Simulation summary

GGA-PBE run on Pt [Fm-3m] finished: V/N = 15.6 Å³/atom; vs expt.: volume 15.09 Å³/atom (diffraction)
rSCAN run on rhombohedral bismuth ferrite, +2% [0001] uniaxial strain (remark: not the ground state) finished: V/N = 12.8 Å³/atom; vs expt.: unstrained BiFeO3 (R3c): volume 12.46 Å³/atom (298 K, diffraction)